With DFT (PBEsol), we obtain for Ga2InN3 (space group No. 156) a length of lattice vector a of 3.290 Å and a unit cell dimension c of 8.129 Å.

Calculations on a (10-10)-cut slab of GaAl5N6 (~9 Å thick ({11-20} of the parent hexagonal lattice), outermost Al replaced by Sc) with optB88-vdW yield a calculated VBM–CBM gap of 2.05 eV.

With DFT-LDA, we obtain for substitutional O on the F site in ScHF2 (space group No. 123) (12.5% O doping) (remark: doubtful) a net spin magnetisation per cell of 0.200 Bohr magnetons and a maximum site-projected spin moment of 0.071 Bohr magnetons.

With r2SCAN meta-GGA, we obtain for a neutral Cu antisite on the Y site in CsCl-type YCu (supercell of 32 atoms) a mean radial shift ⟨Δr⟩ of the defect's first neighbours (negative if inward) of 0.073 Å and a largest host-atom relaxation distance of 0.395 Å.

With DFT (PBEsol), we obtain for Al3GaN2P2 (space group P3m1) a C44 of 48.47 GPa and a maximum zone-centre phonon frequency ω_max of the modelled cell of 684.0 1/cm.

Calculations on CoAs2(010) surface (space group No. 14) (thickness t = 11.6 Å) with SevenNet-l3i5 (machine-learned potential) yield a surface energy of 0.99 J m-2.

With DFT-LDA, we obtain for an ultrathin sheet of TiGaCl6 (space group No. 146) (1L) a VBM depth below vacuum of 5.61 eV.

With DFT (PBE), we obtain for BaMg2P2(11-20) surface (space group No. 164) (thickness t = 8.8 Å) a mean NN distance of 2.681 Å, a height difference between the highest and lowest nuclei in the film of 6.634 Å and a minimum interatomic distance of 2.524 Å.

Calculations on YAl4N5(100) surface (space group No. 12) (thickness t = 8.7 Å) with r2SCAN meta-GGA yield a VBM depth below vacuum of 4.93 eV.

With DFT-LDA, we obtain for a sheet of Pb2Ge6S3Se5 a VBM depth below vacuum of 4.73 eV.

Calculations on the (0001) surface of ilmenite NiTiO3 (space group R-3) (9.2 Å film) with PBEsol+U yield an electron affinity of 3.06 eV.

With MACE-MPA-0 (machine-learned potential), we obtain for a neutral Mg antisite on the Zn site (site 2 of 2) in MgZn5O6 (space group No. 157) (36-atom host supercell, chemical potentials taken from the elemental phases) a formation energy E_f of -2.40 eV.

Calculations on trigonal SrGe2 with r2SCAN meta-GGA yield a volume per atom of 25.4 Å3/atom. In experiments on SrGe2 (P-3m1), the volume is 25.11 Å³/atom (diffraction).

Calculations on TlAgAl2F8 (space group No. 139) with AM05 yield a m_e* of 1.55 m₀.

Calculations on the (001) surface of W2MoSi6 (space group C222) (13.2 Å film) with DFT (PBEsol) yield a surface energy of 2.27 J m-2.

With DFT (PBE), we obtain for CdHgTe2(11-20) surface (space group No. 156) (thickness t = 6.9 Å) an electron affinity of 3.69 eV.

With r2SCAN meta-GGA, we obtain for the neutral Ba vacancy in Ba2ZrTiO6 (space group No. 225) (supercell of 40 atoms) a mean radial shift ⟨Δr⟩ of the defect's first neighbours (negative if inward) of 0.072 Å and a largest host-atom relaxation distance of 0.075 Å.

With DFT (PBEsol), we obtain for substitutional Mg on the Ag site (next to 2 Ag, 6 Mo and 4 Pt) in WMo3Pt2Ag2 (space group No. 6) (12.5% Mg doping) a length of lattice vector a of 5.564 Å, a b-axis length of 4.500 Å, a unit cell dimension c of 5.591 Å, a ⟨d_NN⟩ (dopant site, 12-fold coordination) of 2.793 Å and a relative change in volume per atom of 0.077 %.

Calculations on Pb4HfZrSn2O12 (space group No. 38) with HSE06@PBE yield a calculated VBM–CBM gap of 3.45 eV.

With SevenNet-0 (machine-learned potential), we obtain for Ni2GaAl2 (space group No. 156) (remark: without LO-TO splitting) a highest-frequency Γ mode without LO–TO splitting of 307 1/cm.

Calculations on a neutral Ga antisite on the Al site (site 1 of 4) in Ga4Al4P7As (space group No. 156) (48-atom host supercell, chemical potentials taken from the elemental phases) with PBEsol+D3(BJ) (remark: doubtful: it includes the strain energy of another functional's geometry) yield a formation energy E_f of 0.32 eV.

Calculations on substitutional S on the Se site in Zr2As3Se (space group No. 99) (1/4 substitution) with DFT (PBE) (remark: doubtful: it includes the strain energy of another functional's geometry) yield a substitutional energy of -0.18 eV.

With DFT-LDA, we obtain for the (111) surface of α′-Ag3In (space group Pm-3m) (14.7 Å film) (remark: doubtful: it includes the strain energy of another functional's geometry) a surface energy of 1.00 J m-2.

Calculations on substitutional Te on the Sb site (next to 2 Al and 2 Ga) in Ga2AlAsSb2 (space group No. 36) (12.5% Te doping) with PBEsol+D3(BJ) yield a calculated largest gap near E_F of 0.244 eV and a calculated gap between the highest occupied and lowest unoccupied levels of 0.000 eV.